Computed values

Crystal; Symmetry; Theory; Remark; Result; lab value
AuSc7In8F48; R-3; PBE0; the magnetic order is undecided; "maximum atomic magnetic moment μ_max 1.12 Bohr magnetons; magnetization 0.02 T"; -
BaAg₂MnV₂O₈; No. 147; r2SCAN+U; the magnetic order is undecided; "maximum atomic magnetic moment μ_max 4.18 Bohr magnetons; magnetization 0.30 T; energy by which FM order is favored over the best competing order 0.0 meV per magnetic atom"; -
Ti₃Mn₂Rh; No. 164; r2SCAN meta-GGA; -; "maximum atomic magnetic moment μ_max 0.99 Bohr magnetons; magnetization 0.08 T; Fermi-level spin polarization magnitude 52 %; energy by which FM order is favored over the best competing order 27 meV per magnetic atom"; -
LaCoSn2; P4/nmm; r2SCAN+rVV10; -; "maximum atomic magnetic moment μ_max 1.26 Bohr magnetons; magnetization 0.00 T; Fermi-level spin polarization magnitude 0.00 %; energy by which FM order is favored over the best competing order -103 meV per magnetic atom"; -
Fe₁₂As₅; No. 155; r2SCAN meta-GGA; -; "maximum atomic magnetic moment μ_max 2.99 Bohr magnetons; magnetization 1.51 T; Fermi-level spin polarization magnitude 39 %"; -
CoGa₇Mo₈O₃₂; No. 42; r2SCAN+U; the magnetic order is undecided; "maximum atomic magnetic moment μ_max 0.55 Bohr magnetons; magnetization 0.05 T; energy by which FM order is favored over the best competing order -7 meV per magnetic atom"; -
Ca₄RhZr₄Ge₇O₂₈; No. 1; r2SCAN meta-GGA; the magnetic order is undecided; "maximum atomic magnetic moment μ_max 0.45 Bohr magnetons; magnetization 0.02 T; energy by which FM order is favored over the best competing order 0.0 meV per magnetic atom"; -
DyCrO4; I41/amd; r2SCAN+U; 4f moments left out; "maximum atomic magnetic moment μ_max 0.80 Bohr magnetons; magnetization 0.15 T; energy by which FM order is favored over the best competing order 5 meV per magnetic atom"; DyCrO4 (scheelite, I41/a): ordered moment 9.67 μB (for Dy, 1.2 K, neutron powder diffraction)
SrNi₂V₂O₈; No. 110; r2SCAN+U; -; "maximum atomic magnetic moment μ_max 1.68 Bohr magnetons; magnetization 0.00 T; energy by which FM order is favored over the best competing order -15 meV per magnetic atom"; -
LuSc7Cr8Te8O48; P-1; r2SCAN+U; -; "maximum atomic magnetic moment μ_max 2.41 Bohr magnetons; magnetization 0.00 T; energy by which FM order is favored over the best competing order -6 meV per magnetic atom"; -
L10 FePd; -; r2SCAN meta-GGA; -; "maximum atomic magnetic moment μ_max 3.27 Bohr magnetons; magnetization 1.48 T; Fermi-level spin polarization magnitude 59 %; energy by which FM order is favored over the best competing order 87 meV per magnetic atom"; "ordered moment 3.01 μB (for Fe, extrapolated from room temperature to 0 K, by neutron diffraction); FePd (L1_0, P4/mmm): saturation magnetisation 1.37 T (298 K)"
Ti₂Ta₃Mo₄; No. 139; r2SCAN meta-GGA; the magnetic order is undecided; "maximum atomic magnetic moment μ_max 0.32 Bohr magnetons; magnetization 0.06 T; Fermi-level spin polarization magnitude 7 %; energy by which FM order is favored over the best competing order 0.0 meV per magnetic atom"; -
AcFeN₂; No. 129; r2SCAN+rVV10; -; "maximum atomic magnetic moment μ_max 3.25 Bohr magnetons; magnetization 0.00 T; Fermi-level spin polarization magnitude 0.00 %; energy by which FM order is favored over the best competing order -366 meV per magnetic atom"; -
YRu₃Si₂; No. 191; r2SCAN meta-GGA; the magnetic order is undecided; "maximum atomic magnetic moment μ_max 0.34 Bohr magnetons; magnetization 0.12 T; Fermi-level spin polarization magnitude 22 %; energy by which FM order is favored over the best competing order 3 meV per magnetic atom"; -
Y7Cu16CoO32; P1; r2SCAN+U; the magnetic order is undecided; "maximum atomic magnetic moment μ_max 2.66 Bohr magnetons; magnetization 0.08 T; energy by which FM order is favored over the best competing order -9 meV per magnetic atom"; -
Cu₈Ti₁₅RuO₄₀; No. 1; HSE06 hybrid DFT; the magnetic order is undecided; "maximum atomic magnetic moment μ_max 1.08 Bohr magnetons; magnetization 0.03 T; energy by which FM order is favored over the best competing order -8 meV per magnetic atom"; -